Calculated properties

compound & symmetry & system & expt. & functional & remark & result \\
\hline
Li$_2$SrTaNbO$_7$ & #107 & (1+1) SL & - & DFT-PBEsol & - & density 5.744 g/cm³; mean distance to the nearest neighbour 2.028 Å; lattice constant a 3.947 Å; lattice constant c 18.08 Å; mean distance from Nb to its 6 nearest neighbours 1.982 Å; mean distance from Ta to its 6 nearest neighbours 1.982 Å \\
LuYO$_3$ & #156 & - & - & DFT-PBE & - & volume 13.2 Å³ per atom \\
indium(II) sulfide (InS) & - & atomically thin sheet, parallel bilayer, S-on-In stacking & - & optB88-vdW & - & computed smallest direct gap 1.330 eV \\
In$_2$B$_2$N$_2$SbAs & #160 & (2+2) SL & - & DFT-r2SCAN & - & volume 16.1 Å³ per atom \\
TaSiC2 & P63mc & - & - & SCAN & doubtful: it includes the strain energy of another functional's geometry & energy of formation 0.04 eV per atom \\
Ir$_4$NiCu$_3$ & #3 & - & - & MACE-MPA-0 (machine-learned potential) & - & bulk modulus 241 GPa \\
silver tantalate (AgTaO$_3$) & #167 & - & AgTaO3 (R3c): volume 12.10 Å³/atom (diffraction) & MACE-MPA-0 (machine-learned potential) & - & volume 12.5 Å³ per atom \\
TiSnO4 & Cmmm & 3 + 3 superlattice & - & MACE-MPA-0 (machine-learned potential) & - & volume 11.6 Å³ per atom \\
tantalum(IV) sulfide (TaS$_2$) & - & atomically thin sheet, bilayer, 180° twist, S on top of S & - & PBE+D3(BJ) & - & work function 5.95 eV \\
Ga2SeS & - & sheet, two layers, parallel, S over Se & - & HSE06@PBE & - & computed smallest direct gap 2.728 eV \\
zincblende SiGe & - & (1+1) SL & Si0.5Ge0.5 (alloy, amorphous): optical gap 1.43 eV (film, hydrogenated a-Si,Ge:H, about 50 at.% Ge, magnetron sputtered, Tauc plot) & WC & - & computed band gap 0.60 eV \\
Y$_2$MnNiO$_6$ & #187 & (1+1) SL & - & PET-OMat-S (machine-learned potential) & - & elastic Debye temperature 509.3 K \\
HfZrGeSiO$_8$ & #82 & (1+1) SL & - & DFT-PBEsol & doubtful & hole mass (harmonic mean over directions) 1.489 m_e \\
CdMgZn$_2$Se$_4$ & #156 & - & - & PET-OMat-S+D3(BJ) (machine-learned potential) & - & volume 24.9 Å³ per atom \\
Ru$_4$Zn$_2$SnGe & #123 & (2+2) SL & - & DFT-PBEsol & - & volume 14.0 Å³ per atom \\
Al$_2$B$_2$N$_2$AsP & #156 & (1+1) SL & - & MACE-MPA-0 (machine-learned potential) & - & bulk modulus 129 GPa \\
hafnium(IV) selenide (HfSe$_2$) & - & atomically thin sheet, bilayer, parallel stacking, Se above subsurface Se & - & PBE+D3(BJ) & - & binding energy of the two layers 0.409 J/m² \\
indium(II) telluride (InTe) & - & atomically thin sheet, parallel bilayer, Te-on-In stacking & - & PBE+D3(BJ) & - & lattice constant a 4.299 Å; mean distance to the nearest neighbour 2.815 Å; height between the outermost atoms 14.29 Å; spacing of the two layers' centres 8.704 Å \\
silicon(IV) selenide (SiSe$_2$) & #122 & - & - & PW91 & - & mean electron mass 0.54 electron masses \\
Cd$_2$Hg$_2$S$_2$TeSe & #6 & (1+1) SL & - & Stillinger-Weber (force field) & - & bulk modulus 54 GPa \\
MgZnHgTe$_3$ & #44 & - & - & DFT-PBEsol & - & volume 31.9 Å³ per atom \\
Si3Ge3Sn2 & Pc & 2 + 2 superlattice & - & MACE-MPA-0 (machine-learned potential) & - & bulk modulus 64 GPa \\
platinum (Pt) & #225 & - & volume 15.08 Å³/atom (diffraction) & EAM (force field) & - & volume 15.1 Å³ per atom \\
MnFeS$_2$O$_8$ & #12 & (1+1) SL & - & DFT-PBE & - & net moment 0.75 μB per atom \\